Calculated properties

| Crystal | Symmetry | Case | Theory | Remark | Result | measured |
|---|---|---|---|---|---|---|
| tetragonal TiNbSr2O6 | P4/mmm | - | r2SCAN meta-GGA | - | electronic density of states near the Fermi level (within about 0.2 eV) 0.218 states/eV per atom | - |
| tetragonal RuTiSr2O6 | I4/m | - | LDA (VWN) | - | electronic density of states near the Fermi level (within about 0.2 eV) 0.566 states/eV per atom | - |
| trigonal Pb4SiC3 | P3m1 | under 4 GPa | rev-vdW-DF2 | - | electronic density of states near the Fermi level (within about 0.2 eV) 0.306 states/eV per atom | - |
| rhombohedral MnNi | R-3m | (0001)-plane biaxial strain: +3% | r2SCAN meta-GGA | - | electronic density of states near the Fermi level (within about 0.2 eV) 1.599 states/eV per atom; avg. Fermi velocity vF 2.836 10⁵ m/s | - |
| cubic SnIn2 | Fm-3m | constrained to the Mg2Sn lattice | DFT (PBEsol) | doubtful | electronic density of states near the Fermi level (within about 0.2 eV) 0.203 states/eV per atom | - |
| IrCu3N | Pm-3m | - | DFT-LDA | - | electronic density of states near the Fermi level (within about 0.2 eV) 0.718 states/eV per atom | - |
| rhombohedral In5NAs4 | R3m | sheared by +4.5% between the [0001] and [1-100] axes | DFT (PBE) | - | electronic density of states near the Fermi level (within about 0.2 eV) 0.099 states/eV per atom; strain energy 3.524 meV per atom; shear stress τ 0.927 GPa | - |
| Sr2RuBiO6 | P4/mmm | on the lattice of Sr2RuNbO6 | DFT (PBEsol) | - | electronic density of states near the Fermi level (within about 0.2 eV) 0.337 states/eV per atom; maximum spin magnetic moment on a single atom 1.051 μ_B | - |
| rhombohedral CoRuSi4 | R-3m | - | DFT (PBEsol) | - | electronic density of states near the Fermi level (within about 0.2 eV) 0.356 states/eV per atom | - |
| tetragonal PbNaKN2 | P-4m2 | under uniaxial strain of +1.5% in the [110] direction | DFT (PBE) | doubtful | electronic density of states near the Fermi level (within about 0.2 eV) 0.165 states/eV per atom | - |
| CdO | P4/nmm | - | DFT-LDA | doubtful | electronic density of states near the Fermi level (within about 0.2 eV) 0.131 states/eV per atom | - |
| Sn3Ge5 | Cm | +2.25% shear strain between [010] and [100] | r2SCAN meta-GGA | - | electronic density of states near the Fermi level (within about 0.2 eV) 0.113 states/eV per atom; strain energy 1.224 meV per atom; shear stress τ 0.636 GPa | - |
| GdN | Fm-3m | at 12 GPa | WC | - | electronic density of states near the Fermi level (within about 0.2 eV) 0.086 states/eV per atom; spin polarization ratio near the Fermi energy 48.97 %; maximum spin magnetic moment on a single atom 6.945 μ_B | GdN (Fm-3m): ordered moment = 7 μB (film, 79.4 nm, for Gd, SQUID saturation magnetisation) |
| rhombohedral Bi | - | - | PBE+D3(BJ) | doubtful: the k-mesh, or the interpolation on it, may be too coarse | electronic density of states near the Fermi level (within about 0.2 eV) 0.055 states/eV per atom | - |
| cubic PbInPtLi | F-43m | - | DFT (PBE) | - | electronic density of states near the Fermi level (within about 0.2 eV) 0.326 states/eV per atom; avg. Fermi velocity vF 8.584 10⁵ m/s | - |
| monoclinic Sn3In2Ag2Au3 | Pm | under 6 GPa | r2SCAN meta-GGA | - | electronic density of states near the Fermi level (within about 0.2 eV) 0.338 states/eV per atom | - |
| Mo | Im-3m | - | optB88-vdW | - | electronic density of states near the Fermi level (within about 0.2 eV) 0.638 states/eV per atom; avg. Fermi velocity vF 7.975 10⁵ m/s | - |
| VZrSe4 | - | sheet | revPBE | - | electronic density of states near the Fermi level (within about 0.2 eV) 0.554 states/eV per atom; spin polarization ratio near the Fermi energy 82.65 %; maximum spin magnetic moment on a single atom 1.504 μ_B | - |
| hexagonal NiInO3 | P63/mmc | - | DFT (PBEsol) | doubtful | electronic density of states near the Fermi level (within about 0.2 eV) 0.481 states/eV per atom | - |
| tetragonal Nb2HfN3 | I4/mmm | - | r2SCAN meta-GGA | - | electronic density of states near the Fermi level (within about 0.2 eV) 0.372 states/eV per atom | - |
| trigonal Ge2SbGaTe5 | P3m1 | (0001)-plane biaxial strain: +0.5% | DFT-LDA | doubtful | electronic density of states near the Fermi level (within about 0.2 eV) 0.251 states/eV per atom | - |
| Ta2Nb2CN3 | Cm | -1.5% uniaxial strain along [100] | r2SCAN meta-GGA | - | electronic density of states near the Fermi level (within about 0.2 eV) 0.301 states/eV per atom; strain energy 2.459 meV per atom; applied uniaxial stress (σ > 0 for tension) -4.702 GPa | - |
| NbCo2Ge | Fm-3m | at 8 GPa | r2SCAN meta-GGA | - | electronic density of states near the Fermi level (within about 0.2 eV) 0.400 states/eV per atom; avg. Fermi velocity vF 3.911 10⁵ m/s; spin polarization ratio near the Fermi energy 54.51 %; maximum spin magnetic moment on a single atom 1.374 μ_B | - |
| tetragonal AgTi2 | I4/mmm | under uniaxial strain of +1.5% in the [110] direction | DFT-LDA | - | electronic density of states near the Fermi level (within about 0.2 eV) 0.703 states/eV per atom; avg. Fermi velocity vF 3.396 10⁵ m/s; strain energy 0.736 meV per atom; applied uniaxial stress (σ > 0 for tension) 1.075 GPa | - |
| monoclinic Ge2SiC | Cm | under uniaxial strain of +4.5% in the [001] direction | GFN1-xTB (tight binding) | - | electronic density of states near the Fermi level (within about 0.2 eV) 0.089 states/eV per atom; strain energy 16.09 meV per atom; applied uniaxial stress (σ > 0 for tension) 6.283 GPa | - |
| rhombohedral MnAuC2O6 | R-3 | - | DFT (PBE) | - | electronic density of states near the Fermi level (within about 0.2 eV) 0.380 states/eV per atom; spin polarization ratio near the Fermi energy 99.99 %; maximum spin magnetic moment on a single atom 3.410 μ_B | - |
| Sr2N | R-3m | on the lattice of Ca2N | rev-vdW-DF2 | - | electronic density of states near the Fermi level (within about 0.2 eV) 0.364 states/eV per atom; avg. Fermi velocity vF 4.131 10⁵ m/s | - |
| TaMnGe4 | C2/m | +2.4% uniaxial strain along [010] | r2SCAN meta-GGA | - | electronic density of states near the Fermi level (within about 0.2 eV) 0.376 states/eV per atom; spin polarization ratio near the Fermi energy 7.20 %; maximum spin magnetic moment on a single atom 2.818 μ_B | - |
| antifluorite Ir2P | - | - | PBE+SOC | - | electronic density of states near the Fermi level (within about 0.2 eV) 0.345 states/eV per atom; avg. Fermi velocity vF 8.429 10⁵ m/s | - |
| monoclinic Cd4PbTe5 | C2/m | - | DFT-LDA | - | electronic density of states near the Fermi level (within about 0.2 eV) 0.143 states/eV per atom | - |
| trigonal ordered CdSnS1.5Te0.5 | P3m1 | constrained to the Cd2Zn2S3Te lattice | PBE+D3(BJ) | - | electronic density of states near the Fermi level (within about 0.2 eV) 0.402 states/eV per atom | - |
| TaGe | F-43m | - | DFT (PBE) | - | electronic density of states near the Fermi level (within about 0.2 eV) 0.825 states/eV per atom; avg. Fermi velocity vF 3.799 10⁵ m/s | - |